Computed values

With PBEsol with spin–orbit coupling, we obtain for PtTe [R-3m, No. 166] a temperature coefficient of resistivity at 300 K of 0.35 % per K, a 77 K resistivity of 2.9 μΩ cm, a 8 nm wire resistivity at 300 K along the best of three axes of 24 μΩ cm, a 300 K current-weighted mean free path of conduction electrons of 8.4 nm, a Drude scattering time τ at 300 K of 9.8 fs and an electronic thermal conductivity from the Wiedemann–Franz law at 300 K of 50 W m-1 K-1.

With r²SCAN, we obtain for L12 Pt3Zn [Pm-3m] a ħω_ph at 50% of cumulative ρ(77 K) of 11 meV.

In experiments on TbInO3 (P63cm), the highest zone-centre phonon is 609.8 cm⁻¹ (hexagonal ferroelectric, single crystal, 20 K, polarized Raman scattering). With r²SCAN, we obtain for TbInO3 [P63cm] (remark: without LO-TO splitting) a highest optical phonon frequency at Γ of 643 cm^-1.

Calculations on CaNiPd3O8 [R-3m] with r2SCAN+U yield a centroid of the Ca-projected phonon DOS of 195 cm^-1, a centroid of the Ni-projected phonon DOS of 216 cm^-1, a centroid of the Pd-projected phonon DOS of 271 cm^-1 and a centroid of the O-projected phonon DOS of 477 cm^-1.

With r²SCAN, we obtain for Li4Sr3Si2N6 [C2/m] a Li rms displacement from equilibrium along a, ⟨u_a²⟩^(1/2), at 298 K of 0.105 Å, a u_rms(Li) along b at 298 K of 0.115 Å, a Li c-axis RMS displacement at 298 K of 0.103 Å, a Sr rms displacement from equilibrium along a, ⟨u_a²⟩^(1/2), at 298 K of 0.097 Å, a u_rms(Sr) along b at 298 K of 0.096 Å and a Sr c-axis RMS displacement at 298 K of 0.098 Å.

Calculations on Ca2MnSbO6 [P-1, No. 2] (at 600 K) with r2SCAN+U yield a phonon frequency below which 50% of the heat is carried of 78 cm^-1 and a phonon frequency below which 90% of the heat is carried of 303 cm^-1.

With r2SCAN+rVV10, we obtain for CrSiTe3 [R-3] a centroid of the Cr-projected phonon DOS of 200 cm^-1, a centroid of the Si-projected phonon DOS of 336 cm^-1 and a centroid of the Te-projected phonon DOS of 108 cm^-1.

With HSE06 with spin–orbit coupling, we obtain for electrons in SrIn2Se2S2 [Cccm] a Seebeck coefficient (1e+18 cm⁻³ doping, 900 K) of -591 μV K⁻¹, a Seebeck coefficient (1e+19 cm⁻³ doping, 900 K) of -398 μV K⁻¹, a Seebeck coefficient (1e+20 cm⁻³ doping, 900 K) of -228 μV K⁻¹ and a Seebeck coefficient (1e+21 cm⁻³ doping, 900 K) of -90 μV K⁻¹.

Calculations on La5AsTe4 [I4/mmm] with r²SCAN yield a plasma energy ħω_p along a of 4.2 eV and a ħω_p,c of 3.1 eV.

With r²SCAN, we obtain for NbSbO5 [C2/c, No. 15] a centroid of the Nb-projected phonon DOS of 248 cm^-1, a centroid of the Sb-projected phonon DOS of 252 cm^-1 and a centroid of the O-projected phonon DOS of 456 cm^-1.

With r²SCAN, we obtain for ZnTa2O6 [P321, No. 150] a mean longitudinal optical phonon energy of 81 meV.

Calculations on SrV4O10 [P-1] with HSE yield a high-frequency dielectric constant of 4.49, a RI of 2.12, a double refraction of 0.370, a below-gap reflectance of 0.129 and an electronic contribution to the polarizability of 24.7 Å³ per formula unit.

With r2SCAN and HSE06, we obtain for Na4NpO5 [I4/m] a total (electronic + ionic) dielectric constant of 10.4.

With HSE06 with spin–orbit coupling, we obtain for free carriers (electrons) in breyite (CaSiO3) [P-1, No. 2] a maximum PF/τ at 300 K of 2.9 ×10¹⁰ W/(m K² s), a maximum PF/τ at 600 K of 7.9 ×10¹⁰ W/(m K² s) and a maximum PF/τ at 900 K of 14 ×10¹⁰ W/(m K² s).

Calculations on TiGeSi [Cmcm] with r²SCAN yield a Drude plasma frequency of 3.0 eV, an rms Fermi velocity √⟨v_F²⟩ of 0.48 ×10⁶ m/s, an ω_log of 27 meV, an Allen–Dynes root-mean-square phonon frequency ω_2 of 32 meV, an Eliashberg function moment 2∫ω α²F(ω) dω of 180 meV² and a phonon energy ħω where cumulative λ(ω) reaches λ/2 of 33 meV.

With r²SCAN, we obtain for LaBiO4 [C2/c] (at 300 K) a phonon frequency below which 50% of the heat is carried of 53 cm^-1 and a phonon frequency below which 90% of the heat is carried of 203 cm^-1.